Calculated properties

Calculations on monoclinic Cu2CoSiO5 (P21, monoclinic) with r2SCAN+U yield a shear modulus of 43 GPa and a Young's modulus of 117 GPa.
Calculations on rhombohedral ScCr(BO3)2 (R-3, rhombohedral) with r2SCAN (remark: without scattering by spins) yield a lattice thermal conductivity along a at 300 K by the Boltzmann equation in r2SCAN of 26.20 W/(m K), a lattice thermal conductivity along b at 300 K by the Boltzmann equation in r2SCAN of 26.20 W/(m K), a lattice thermal conductivity along c at 300 K by the Boltzmann equation in r2SCAN of 20.80 W/(m K), a mean lattice thermal conductivity with one isotope of each element at 300 K by the Boltzmann equation in r2SCAN of 24.66 W/(m K) and a lattice thermal conductivity in its best direction at 300 K by the Boltzmann equation in r2SCAN of 26.20 W/(m K).
With r2SCAN+rVV10, we obtain for rhombohedral Ca3Mg2Ni13 (R-3m, rhombohedral) a bulk modulus of 125 GPa.
With r2SCAN, we obtain for δ-TaN (Fm-3m) a density of 15.24 g/cm³, an energy above competing phases of 395 meV/atom, a cohesive energy of 7.30 eV/atom and a states at Fermi level of 0.36 per eV per atom. In the lab, it shows a density of 15.6 g/cm³ (δ, fcc). In the lab, TaN (hexagonal, P-62m) shows a cohesive energy of 7.8 eV per atom (atomization enthalpy at 298 K, thermochemical cycle).
With phonons at Γ and the response to a field (r2SCAN+rVV10), we obtain for triclinic Ta2Se9 (P-1, triclinic) a static permittivity, as AMSET was given it of 12.9 and a polar phonon's effective energy of 12 meV.
With G0W0@r2SCAN, we obtain for double perovskite Cs2AgAsCl6 (Fm-3m) an electrons' onset of fast impact ionisation by G0W0 of 7.6 eV, a calculated band gap by G0W0, as the ionisation rates use it of 2.43 eV, a holes' onset of fast impact ionisation by G0W0 of 5.3 eV and a lifetime of electrons 15 eV above the conduction bottom by G0W0 of 1.48 fs.
Calculations on wurtzite-stannite Cu2CdSiS4 with Boltzmann equation in r2SCAN yield a share of the lattice thermal conductivity that is tunnelling between modes at 300 K by the Boltzmann equation in r2SCAN of 3.34 %, a ratio of the best direction's lattice thermal conductivity to the worst's at 300 K by the Boltzmann equation in r2SCAN of 1.30, a lattice thermal conductivity in its worst direction at 300 K by the Boltzmann equation in r2SCAN of 3.34 W/(m K), a mean width of the phonons, as a share of their frequency, at 300 K by the Boltzmann equation in r2SCAN of 2.96 % and a mean lattice thermal conductivity in r2SCAN at 300 K of 4 W/(m K).
Calculations on NaBeAs (P63/mmc) with AMSET without the carriers' screening of phonons (r2SCAN's bands fitted to HSE06's, with spin-orbit coupling) yield a mobility of holes at 900 K by AMSET of 13 cm²/(V s), a peak power factor with holes at 900 K by AMSET of 25.6 μW/(cm K²), a Seebeck coefficient with 10¹⁹ holes per cm³ at 900 K by AMSET of 452 μV/K, a peak figure of merit with holes at 900 K for an assumed lattice of 0.84, a mobility of holes at 900 K by AMSET along the second-best axis of 19 cm²/(V s) and a rate at which polar phonons scatter holes in the pure crystal at 900 K of 228.3 per ps.
Calculations on Bi2OSe2 (C2/m) with r2SCAN+rVV10 yield a density of 7.78 g/cm³, an energy above competing phases of 56 meV/atom and a cohesive energy of 3.39 eV/atom.
Calculations on monoclinic KNaMnO2 (C2/m, monoclinic) (temperature: 300, mass of: K, mass: 120.0) with Boltzmann equation in r2SCAN+U, with K's mass set to 120 yield a mean width of the phonons, as a share of their frequency, at 300 K by the Boltzmann equation in r2SCAN+U, with one element's mass changed of 3.07 %, a share of the lattice thermal conductivity that is tunnelling between modes at 300 K by the Boltzmann equation in r2SCAN+U, with one element's mass changed of 6.13 %, a share of the heat-carrying phonons' scattering that is by four-phonon collisions at 300 K by the Boltzmann equation in r2SCAN+U, with one element's mass changed of 13.4 % and a free path beyond which half of the heat is carried at 300 K by the Boltzmann equation in r2SCAN+U, with one element's mass changed of 10.6 nm.
Calculations on double perovskite Sr2CuTeO6 with r2SCAN+U yield a lowest optical vibration at Γ of 91 cm⁻¹.
With r2SCAN, we obtain for the (110) surface of Hg2Nb2O7 (Fd-3m) a surface energy of 1.59 J/m².
With r2SCAN, we obtain for the monoclinic SrAl2O4 (011) surface (P21, monoclinic) a surface energy of 1.48 J/m².
Calculations on Rb2Te3 (Pnma) with HSEsol yield a volume of 39.5 Å³ per atom. In experiments on Rb2Te3 (Pnma), the volume is 40.83 Å³/atom (diffraction).
Calculations on the cubic Ca4Al6O12Te (111) surface (I-43m, cubic) with r2SCAN (remark: may be polar) yield a surface energy of 1.41 J/m².
With Boltzmann equation in r2SCAN+rVV10, with Cd's mass set to 65.4, we obtain for Mg2CdZn2Se5 (Imm2) (temperature: 300, mass of: Cd, mass: 65.4) a share of the lattice thermal conductivity that is tunnelling between modes at 300 K by the Boltzmann equation in r2SCAN, with one element's mass changed of 1.91 %, a share of the heat-carrying phonons' scattering that is by four-phonon collisions at 300 K by the Boltzmann equation in r2SCAN, with one element's mass changed of 15.9 %, a free path beyond which half of the heat is carried at 300 K by the Boltzmann equation in r2SCAN, with one element's mass changed of 114.6 nm, a lattice thermal conductivity along a at 300 K by the Boltzmann equation in r2SCAN, with one element's mass changed of 9.83 W/(m K), a lattice thermal conductivity along b at 300 K by the Boltzmann equation in r2SCAN, with one element's mass changed of 6.66 W/(m K) and a lattice thermal conductivity along c at 300 K by the Boltzmann equation in r2SCAN, with one element's mass changed of 8.32 W/(m K).
With r2SCAN, we obtain for the orthorhombic ordered Ta0.5Nb0.5 (111) surface (Cmmm, orthorhombic) a work function of 4.70 eV.
Calculations on B2 ScRu (Pm-3m, cubic) with r2SCAN yield a formation energy of -0.56 eV per atom. Measurements on it find a formation enthalpy of -89 kJ/mol (powder, direct synthesis calorimetry).
With HSE06, we obtain for monoclinic BaSnO2 (P21/c, monoclinic) an electronic permittivity of 4.81, a lowest optical vibration at Γ of 46 cm⁻¹ and a highest vibration at Γ, with the longitudinal shift of 631 cm⁻¹.
With strained cells' levels (r2SCAN, without spin-orbit coupling), we obtain for tetragonal Cu2InAlTe4 (I-4, tetragonal) a holes' deformation potential of 1.8 eV.
Calculations on orthorhombic Nb3P2 (Pnma, orthorhombic) with G0W0@r2SCAN yield a lifetime of electrons at 2 eV by G0W0 of 6.6 fs, an inelastic mean free path of electrons at 2 eV by G0W0 of 1.7 nm, an inelastic mean free path of electrons at 5 eV by G0W0 of 0.5 nm, a lifetime of holes at 2 eV by G0W0 of 7.5 fs and an inelastic mean free path of holes at 2 eV by G0W0 of 1.21 nm.
With an index that was given by hand, we obtain for cubic IrBi3 (Im-3, cubic) (gap: HSE06) (remark: with an index that was given by hand) a mask's difference in best focus between two pitches of 9.1 nm, a thickness for an optical density of 3 at 193 nm of 61 nm, a contrast of the mask's dense lines of 94.9 % and a film's refractive index n at 193 nm of 1.40.
Calculations on tetragonal PaRu2Ga (P4/mmm, tetragonal) with Eliashberg theory (on r2SCAN's linear response, with PBEsol's spin-orbit correction) yield a Sommerfeld coefficient γ in r2SCAN, with any correction for spin-orbit coupling of 2.51 mJ/(mol K²), a superconducting temperature by anisotropic Eliashberg theory in r2SCAN, with any correction for spin-orbit coupling of 0.0 K, an electron-phonon coupling λ of 0.20, a superconducting temperature by isotropic Eliashberg theory in r2SCAN, with any correction for spin-orbit coupling of 0.0 K, a product of λ and the phonons' mean square energy in r2SCAN, with any correction for spin-orbit coupling of 50 meV² and a logarithmic mean energy of the phonons that couple of 12.5 meV.
With r2SCAN+rVV10, we obtain for rhombohedral Bi2Te2Se (R-3m, rhombohedral) a lattice thermal conductivity in its best direction at 300 K by the Boltzmann equation in r2SCAN of 2.45 W/(m K).